First-principles data

Calculations on InGaZnO4 (No. 160) (biaxially strained by +2.4% in the (0001) plane) with DFT-PBE yield a mean atomic volume of 12 Å³ per atom.
With DFT-PBE, we obtain for TiWO5 (Pmn21) (-0.5% biaxial strain in the (001) plane) a mean atomic volume of 13 Å³ per atom.
Calculations on Ag (Fm-3m) with DFT-r2SCAN yield a mean atomic volume of 17 Å³ per atom. Experimentally, it has a volume of 17.05 Å³/atom (293 K, diffraction).
With PET-OMat-S (machine-learned potential), we obtain for MoFeGa2Ge2 (No. 115) (uniaxial [100] strain of +0.8%) a mean atomic volume of 16 Å³ per atom.
With vdW-DF-cx, we obtain for GeSi2O6 (C222) (-0.8% uniaxial strain along [001]) a mean atomic volume of 15 Å³ per atom.
With WC, we obtain for InAlO3 (No. 194) a mean atomic volume of 11 Å³ per atom.
Calculations on LaYLu2O6 (No. 6) (uniaxial [100] strain of -2%) with revTPSS yield a mean atomic volume of 13 Å³ per atom.
Calculations on ordered Cd0.25Zn0.75S0.5Te0.5 (No. 35) with DFT-PBEsol yield a mean atomic volume of 25 Å³ per atom.
Calculations on Rh5CoAl6 (No. 65) with DFT-PBE yield a mean atomic volume of 13 Å³ per atom.
Calculations on Mn2FeNi3 (No. 47) with DFT-PBEsol yield a mean atomic volume of 11 Å³ per atom.
Calculations on Tl4NiF7 (F-43m) with PBE+U yield a mean atomic volume of 23 Å³ per atom.
With DFT-r2SCAN, we obtain for Zn7S4Se3 (No. 160) (ordering with R3m symmetry, 14% of pairs unlike) a mean atomic volume of 21 Å³ per atom.
Calculations on Li2F (No. 164) (uniaxial [11-20] strain of +0.8%) with DFT-PBE yield a mean atomic volume of 12 Å³ per atom.
With SevenNet-0 (machine-learned potential), we obtain for ordered In0.5GaAl0.5O3 (No. 146) (uniaxial [0001] strain of +1.5%) a mean atomic volume of 10 Å³ per atom.
With SevenNet-0 (machine-learned potential), we obtain for wurtzite ZnO (biaxially strained by +1.5% in the (0001) plane) a mean atomic volume of 13 Å³ per atom. Experimentally, unstrained ZnO (P63mc) has a volume of 11.80 Å³/atom (diffraction).
With PET-OMAD-S (machine-learned potential), we obtain for SrCd2PAs (No. 99) a mean atomic volume of 27 Å³ per atom.
Calculations on W2MoO9 (No. 164) with CHGNet 0.3.0 (machine-learned potential) yield a mean atomic volume of 14 Å³ per atom.
Calculations on In3Al2As4P (R3m) with DFT-PBE yield a mean atomic volume of 26 Å³ per atom.
With DFT-PBEsol, we obtain for ordered In0.5Ga1.5O3 (No. 8) a mean atomic volume of 11 Å³ per atom.
Calculations on Cs2AuMnCl6 (No. 164) (under an applied pressure of 8 GPa) with DFT-PBE yield a mean atomic volume of 23 Å³ per atom.
Calculations on Cr3MnGaSn (No. 99) with PET-OMat-S (machine-learned potential) yield a mean atomic volume of 13 Å³ per atom.
With CHGNet 0.3.0 (machine-learned potential), we obtain for delta′-LiAl3 (Pm-3m) (+0.75% uniaxial strain along [111]) a mean atomic volume of 16 Å³ per atom.
With DFT-PBE, we obtain for EuSnN2 (P3m1) (-2% biaxial strain in the (10-10) plane) a mean atomic volume of 18 Å³ per atom.
Calculations on SnS (No. 44) (biaxially strained by +2.4% in the (010) plane) with rev-vdW-DF2 (remark: doubtful) yield a mean atomic volume of 26 Å³ per atom. Experiment gives unstrained SnS (Pnma) a volume of 24.19 Å³/atom (diffraction).
Calculations on PdAl2 (No. 225) with DFT-PBE yield a mean atomic volume of 17 Å³ per atom.
With DFT (LDA), we obtain for PdNi3SiGe3 (Pm) a mean atomic volume of 13 Å³ per atom.
With PET-OMat-S (machine-learned potential), we obtain for FeIr3Sn4 (No. 146) (remark: not the ground state) a mean atomic volume of 17 Å³ per atom.
Calculations on ordered Cd0.4Hg0.4Zn0.2Te (No. 44) with Stillinger-Weber (force field) yield a mean atomic volume of 33 Å³ per atom.
With PET-OMat-S (machine-learned potential), we obtain for BaNiSTe (No. 25) a mean atomic volume of 26 Å³ per atom.
With DFT-PBEsol, we obtain for PbCaHf2O6 (P4/mmm) a mean atomic volume of 14 Å³ per atom.
With DFT-PBE, we obtain for Co4N (No. 221) a mean atomic volume of 10 Å³ per atom.
Calculations on Y2TaNbO8 (C2) (-1.5% uniaxial strain along [010]) with PW91 yield a mean atomic volume of 12 Å³ per atom.